DFT results

Task: estimate the r2SCAN+rVV10 result for MoOF$_4$ [I4, no. 79].
Answer: computed band gap 4.19 eV

Q: What does r²SCAN give for ErCuO$_2$ [R-3m, no. 166] (remark: 4f moments left out)?
A: The net moment is 0.00 μB/atom.

Task: estimate the r²SCAN result for Zr$_5$TlC$_4$Sb [P-6m2, no. 187].
Answer: volume 16.8 Å³/atom

Task: estimate the r2SCAN+rVV10 result for Hf$_{16}$Ta$_2$CdGa$_4$C$_{12}$Bi$_4$ [P-3m1, no. 164].
Answer: volume 16.3 Å³/atom

Task: estimate the r²SCAN result for Y$_{19}$Hf$_2$N$_{23}$ [P4/mmm, no. 123].
Answer: density 6.11 g/cm³, energy above competing phases 43 meV/atom, cohesive energy 6.42 eV/atom and states at Fermi level 0.10 per eV per atom

Task: estimate the r²SCAN result for B2 ZrRu [Pm-3m, no. 221].
Answer: net moment 0.00 μB/atom

Task: estimate the r²SCAN result for a VRu$_2$Ir(010) slab [Cmcm, no. 63].
Answer: work function 4.77 eV

Q: What does r2SCAN+rVV10 give for CsKZnBe$_2$Te$_4$ [C2/m, no. 12]?
A: The volume is 30.2 Å³/atom.

Task: estimate the LDA against the same mixture relaxed again result for Ta$_4$N$_5$ [I4/m, no. 87] (compare: mixture).
Answer: energy in LDA above the mixture of its competing phases -18 meV per atom

Task: estimate the r2SCAN+D4 result for Ta3Nb2O11BrF [P1].
Answer: exfoliation energy 6.3 meV/Å²

Q: What does r²SCAN give for Nb$_2$Mo$_4$PdHg$_5$C$_4$ [R-3m, no. 166]?
A: The energy of formation is -0.13 eV/atom.

Task: estimate the r²SCAN result for a (13-1) slab of diopside (CaMgSi$_2$O$_6$).
Answer: surface energy 1.22 J/m2

Q: What does r²SCAN give for a neutral Ir monovacancy in Ir$_{19}$Al$_{17}$Si$_{25}$ [Cm, no. 8]?
A: The change of the net moment by a vacancy is 0.00 μB.

Q: What does r²SCAN give for MnCoRuSn [F-43m]?
A: The energy of formation is -0.14 eV/atom.

Task: estimate the r2SCAN, against HSE06's band edges result for a Cd-for-Al substitution in Al$_2$GeSe [Pna2$_1$, no. 33].
Answer: Cd's acceptor level above the valence-band top 0.68 eV and defect's deepest level, from the nearer band edge 0.68 eV

Task: estimate the r²SCAN result for As7PO20 [P1].
Answer: volume 11.2 Å³/atom

Q: What does r²SCAN give for the (001) surface of Sc5GaS4 [I4/m]?
A: The surface energy is 0.72 J/m2.

Q: What does r²SCAN give for a neutral Al monovacancy in ReAlSi [P4/nmm, no. 129] (remark: unsure)?
A: The change of the net moment by a vacancy is 0.00 μB.

Task: estimate the r²SCAN result for monoclinic MoO2 [P21/c].
Answer: net moment 0.00 μB/atom

Task: estimate the HSE result for Na$_4$ZnWN$_4$ [I222, no. 23].
Answer: computed band gap 2.76 eV

Task: estimate the r2SCAN+U result for PbCu$_4$Au$_3$O$_{12}$ [Im-3, no. 204].
Answer: net moment 0.00 μB/atom

Q: What does r²SCAN give for α-Zn$_2$SiO$_4$?
A: The density is 4.25 g/cm³, the energy above competing phases is -33 meV/atom and the cohesive energy is 4.95 eV/atom.
As measured, it has a density of 4.17 g/cm³ (willemite, X-ray density from cell).

Q: What does r²SCAN give for V$_4$CoNi$_3$Cu$_4$ [P4mm, no. 99]?
A: The largest atomic moment is 1.07 μB, the magnetisation is 0.00 T, the size of the spin polarisation at Fermi level is 0.00 % and the lead of parallel spins over the best other order is -36 meV per magnetic atom.

Q: What does r²SCAN give for the (041) surface of HfW2B3 [Cmcm]?
A: The work function is 4.19 eV.

Q: What does r²SCAN give for a CaAlBO$_4$(112) slab [Pnma, no. 62]?
A: The surface energy is 1.12 J/m2.

Task: estimate the r²SCAN result for IrPd$_7$Sb$_8$ [P-3m1, no. 164].
Answer: net moment 0.00 μB/atom

Q: What does r²SCAN give for BaLaCuSe$_3$ [Pnma, no. 62]?
A: The density is 5.98 g/cm³ and the cohesive energy is 4.78 eV/atom.

Q: What does r²SCAN give for Ag$_4$AuRu$_3$(SO$_4$)$_8$ [P-1, no. 2] (remark: the magnetic order is undecided)?
A: The largest atomic moment is 0.88 μB, the magnetisation is 0.09 T and the lead of parallel spins over the best other order is 0.0 meV per magnetic atom.

Task: estimate the HSE result for TeO$_3$ [Pnma, no. 62].
Answer: computed least direct gap 2.94 eV and computed band gap with spin-orbit coupling 2.93 eV
As measured, TeO3 (VF3-type rhombohedral (phase I, beta-TeO3), R-3c) has a band gap of 3.25 eV (powder).

Task: estimate the r²SCAN result for MgTi2N [P-3m1].
Answer: net moment 0.00 μB/atom

Task: estimate the HSE06+D3 result for KMg$_2$BiSe [Pnma, no. 62].
Answer: computed least direct gap 1.65 eV, computed band gap with spin-orbit coupling 1.19 eV, density 4.75 g/cm³ and energy above competing phases 62 meV/atom

Q: What does HSE give for Ba2Ca3Si2N6 [C2/c]?
A: The computed least direct gap is 3.06 eV.